First-principles data

[r2SCAN+rVV10] FeBrCl (P6_3mc): magnetic moment per atom = 0.00 μ_B/atom
[DFT (r2SCAN)] SrPdInF (P4/nmm): mass per unit volume = 6.31 g cm⁻³, cohesive energy per atom = 4.20 eV atom⁻¹, DOS at EF = 0.133 per eV per atom
[hybrid DFT (HSE06)] Cu2GaBSe4 (I-4): calculated direct band gap = 2.11 eV
[DFT (r2SCAN)] Ca2MgSn (Fm-3m): mass per unit volume = 3.26 g cm⁻³, ΔE vs. competing phases = 106 meV per atom, cohesive energy per atom = 2.76 eV atom⁻¹, DOS at EF = 0.36 per eV per atom
[DFT (PBEsol)] double perovskite Ba2EuNbO6 (I4/m): ΔE(f → empty bands) in the Hubbard-I limit = 6.9 eV
[r2SCAN+rVV10] chalcopyrite copper indium sulfide (I-42d): formation energy = -0.63 eV atom⁻¹; vs experiment: formation enthalpy -221.7 kJ/mol, or -0.5744 eV/atom
[hybrid DFT (HSE06)] PbCu2O2 (C2/c): calculated direct band gap = 1.67 eV; vs experiment: band gap 1.7 eV (powder, optical measurement)
[DFT (r2SCAN)] MgCuGa (Amm2): magnetic moment per atom = 0.00 μ_B/atom
[DFT (r2SCAN)] Bi2HBO5 (Cm): mean atomic volume = 12.9 Å³ per atom
[r2SCAN+rVV10] BaTm2O4 (Fd-3m): formation energy = -3.69 eV atom⁻¹
[r2SCAN+rVV10] ThC7 (C2/m): E_exfol = 32.6 meV/Å²
[hybrid DFT (HSE06)] LiAg2F4 (I-4): magnetic moment per atom = 0.00 μ_B/atom
[DFT (r2SCAN)] MgIrZn2 (Fm-3m): mean atomic volume = 14.4 Å³ per atom
[DFT (r2SCAN)] TlCu3S2 (C2/m): mean atomic volume = 18.0 Å³ per atom
[r2SCAN+U] caesium manganate (Cs2MnO4) (Pnma): mass per unit volume = 4.32 g cm⁻³, ΔE vs. competing phases = -48 meV per atom
[derived from G0W0@HSE06] trigonal cesium nonachlorodibismuthate (P-3m1), start: HSE06: G0W0 correction to the HSE06 band gap = 1.42 eV
[DFT (r2SCAN)] ScMn4Ga8 (I4/mmm): mean atomic volume = 15.1 Å³ per atom
[r2SCAN+rVV10] Mg3MnTe4 (P-4m2): formation energy = -0.90 eV atom⁻¹
[DFT (r2SCAN)] K2Sr(O2)2 (Ibam): mean atomic volume = 16.8 Å³ per atom
[r2SCAN+rVV10] Ba2CuTcO5 (Pmmm): formation energy = -2.20 eV atom⁻¹
[DFT (PBE)] UIrGe2 (Immm): magnetic moment per atom = 0.21 μ_B/atom
[hybrid DFT (HSE06)] TiGeO4 (Cmmm): calculated direct band gap = 2.90 eV
[r2SCAN+rVV10] Pb2Mg5Se7 (C2/m): G = 36 GPa, Young's modulus (Y) = 91 GPa
[DFT (r2SCAN)] ReOCl3 (P42/mnm) (remark: the magnetic order is undecided): maximum on-site magnetic moment = 0.10 μ_B, net magnetization = 0.03 T, magnitude of the spin polarization at the Fermi level = 13 %, magnetic energy difference ΔE = E_other − EFM (lowest-energy other order) = 1 meV per magnetic atom